zinc blende GaSb, ε_biax = +0.8% in the (111) plane / DFT-HSE06 / theoretical band gap: 0.66 eV; vs experiment: unstrained GaSb (sphalerite, F-43m): band gap = 0.72 eV (at Γ)
rhombohedral AlMo3Nb3Ta (R3) / DFT-HSE06 / theoretical band gap: 0.00 eV
SrAgBi (P63/mmc) / WC / theoretical band gap: 0.00 eV
orthorhombic AuCuK2O4 (Amm2) / mTASK / theoretical band gap: 1.30 eV
trigonal KS2Y (P-3m1) / DSH / theoretical band gap: 4.20 eV; vs experiment: KS2Y (R-3m): band gap = 4.01 eV (doped, band edge in photoluminescence excitation)
monoclinic AlN6ScY4 (C2/m) / PBE0+SOC / theoretical band gap: 2.01 eV
cubic AgGeSb (F-43m), at the lattice parameters of AgSnSb / DFT-HSE06 / theoretical band gap: 0.00 eV
rhombohedral Ag4As2Sr (R-3m) / HISS / theoretical band gap: 0.00 eV
orthorhombic CdCu2S2SnTe2 (Fmm2), 2 GPa / r²SCAN+SOC (remark: doubtful: the gap is so narrow that the bands may be crossed or inverted) / theoretical band gap: 0.06 eV
rock salt CTi, under uniaxial strain of +1% in the [111] direction / HISS / theoretical band gap: 0.00 eV
tetragonal Al2AsInP2 (I-4m2) / DFT-PBEsol / theoretical band gap: 1.41 eV
tetragonal Al2As2GaP (I-4m2) / HSE06@PBE / theoretical band gap: 2.05 eV
tetragonal CGa2Ti6 (P4/mmm), under uniaxial strain of +2% in the [001] direction / rMS-RPBEl / theoretical band gap: 0.00 eV
tetragonal Al2AsBP2 (I-4m2) / DFT-HSE06 / theoretical band gap: 1.49 eV
trigonal AgCuPt (P3m1) / DFT-HSE06 / theoretical band gap: 0.00 eV
tetragonal S4SbSc4 (I4/m) / DFT-PBEsol / theoretical band gap: 0.00 eV
monoclinic AgInS3Zn (Cm) / HISS+SOC / theoretical band gap: 2.11 eV
tetragonal BaF5Y (P4/mmm) / DFT (LDA) / theoretical band gap: 6.54 eV
rhombohedral STeW (R3m), ε_biax = -1.5% in the (0001) plane / N12 / theoretical band gap: 0.73 eV
AgCuAlGaTe4 (I-4) / DFT-HSE06 / theoretical band gap: 0.96 eV
1T-NbTe2 (P-3m1), +0.75% uniaxial strain along [11-20] / HSE12 / theoretical band gap: 0.00 eV; vs experiment: unstrained NbTe2 (C2/m): band gap = 0 eV (a metal, no gap)
rhombohedral Al2MgO6Ti (R-3) / DFT-HSE06 / theoretical band gap: 5.07 eV
NaCl-type OSr, under uniaxial strain of -2.4% in the [111] direction / rev-vdW-DF2 / theoretical band gap: 3.31 eV; vs experiment: unstrained OSr (Fm-3m): band gap = 5.8 eV
Cu2ZnSnS4 (I-42m) / DFT-HSE06 / theoretical band gap: 1.16 eV